Computed values

compound, symmetry, case, method, volume [Å³/atom], experimental value
monoclinic Ge2Sb2S5, "Cm, #8", -, PET-MAD-S 1.6 (machine-learned potential), 25.0, -
trigonal ordered HgSe0.5Te0.5, "P3m1, #156", -, WC, 31.9, -
monoclinic MoSeTe, "C2/m, #12", -, rev-vdW-DF2, 22.9, -
hexagonal ordered TiSi0.5Ge0.5, "P-6m2, #187", "biaxial ε_∥ = -0.8%, (0001) plane", r²SCAN, 17.3, -
2H-silicon carbide, -, -, GFN1-xTB (tight binding), 11.3, volume 10.34 Å³/atom (diffraction)
černýite (CCdTS), -, "biaxial ε_∥ = -1.2%, (001) plane", SevenNet-l3i5 (machine-learned potential), 21.6, -
Ta2O5, Pmm2, -, PBEsol, 12.3, Ta2O5 (Pmmm): volume 12.73 Å³/atom (diffraction)
cubic WNi2Al, "Fm-3m, #225", -, r²SCAN, 12.6, -
hexagonal Cd4Ca4As3PCl4, "P-6m2, #187", "biaxial ε_∥ = -0.5%, (0001) plane", PET-OMAD-S (machine-learned potential), 27.2, -
monoclinic Sc2AlBN4, "Pm, #6", -, PBEsol, 9.8, -
GeSi3C3Sn, P3m1, at 4.5 GPa, r2SCAN+rVV10, 13.4, -
orthorhombic TiSnSe4, "Pmn2_1, #31", -, rVV10, 25.2, -
orthorhombic manganese arsenide (MnAs), "Pnma, #62", -, PBEsol, 13.6, -
SnSi2, P3m1, -, r²SCAN, 24.7, -
trigonal ordered Mg0.25Hg0.375Zn0.375S, "P3m1, #156", "biaxial ε_∥ = +2%, (0001) plane", PBE, 23.9, -
tetragonal LaScAl2O6, "I-42m, #121", -, PBEsol, 10.1, -
γ-germanium(IV) nitride, -, -, LDA, 9.8, -
trigonal Ba2SrO3, "P-3m1, #164", external pressure of 3 GPa, SevenNet-l3i5 (machine-learned potential), 19.8, -
B82 Ni2In, -, external pressure of 6 GPa, LDA, 12.7, Ni2In (P63/mmc) at ambient pressure: volume 12.97 Å³/atom (diffraction)
trigonal Ta3Re7, "P3m1, #156", external pressure of 4 GPa, PBEsol, 15.4, -
monoclinic Sr2Pd2In, "C2/c, #15", -, SevenNet-0 (machine-learned potential), 26.4, volume 25.54 Å³/atom (diffraction)
monoclinic ordered W0.5Mo0.5SSe, "Pm, #6", -, MACE-MPA-0+D3(BJ) (machine-learned potential), 19.2, -
tetragonal Sr3HfTi2O9, "P4/mmm, #123", "biaxial ε_∥ = -1.6%, (110) plane", PBEsol, 12.2, -
hexagonal Sc2InP3, "P-6m2, #187", external pressure of 5 GPa, PET-MAD-S 1.6 (machine-learned potential), 19.1, -